Computed values

Experiment gives In3Lu (Pm-3m) a volume of 23.59 Å³/atom (diffraction). PBEsol gives In3Lu in Pm-3m, cubic a volume of 23 Å³ per atom. GW (G0W0@PBE) predicts that ordered MgS0.25Se0.25Te0.5 in P-42m, tetragonal (biaxial ε∥ = +1%, (001) plane) has a calculated band gap of 3.0 eV. LDA gives a sheet of Sb (remark: doubtful) a work function of 4.0 eV. Experiment gives CdS (F-43m) a density of 4.82 g/cm³ (cubic) and a = 5.83 Å (zincblende, 300 K). PBEsol predicts that zinc-blende CdS in F-43m has a density of 4.856 g/cm³, a mean distance to the nearest neighbour of 2.522 Å, a lattice constant a of 5.825 Å and a shortest distance from Cd to another atom of 2.522 Å. PBE predicts that ordered Al0.5In0.5CuO2 in P-3m1, trigonal (cell parameters taken from ScCu2InO4) has a shear modulus (Hill average) of 33.04 GPa, a Young's modulus (Hill average) of 88.20 GPa, an elastic constant C11 of 105.5 GPa, an elastic constant C12 of 61.02 GPa and an elastic constant C13 of 60.96 GPa. PBEsol gives TlCu2Te2 in I4/mmm, tetragonal a resistivity times mean free path, ρλ (along c) of 67.39 10⁻¹⁶ Ω m². PBE predicts that PtSnTe4 in P2/m, monoclinic has a calculated band gap of 0.0 eV. PBEsol predicts that HfN in P-6m2, hexagonal (remark: doubtful) has a mean Fermi velocity of 3.497 10⁵ m/s.